First-principles data

compound	symmetry	case	theory	volume per atom [Å^3/atom]	measured
Hf5C5O2	C2/m	-	AM05	11.9	-
CdHgTe2	Cm	Cm chemical order, 39% hetero-pairs	r2SCAN+D3(BJ)	34.7	-
K2ClBr	R-3m	-	MACE-MPA-0+D3(BJ) (machine-learned potential)	33.1	-
Zr3O	P6322	-1% uniaxial strain along [11-20]	DFT (PBEsol)	17.4	unstrained Zr3O (R-3c): volume = 17.83 Å³/atom (diffraction)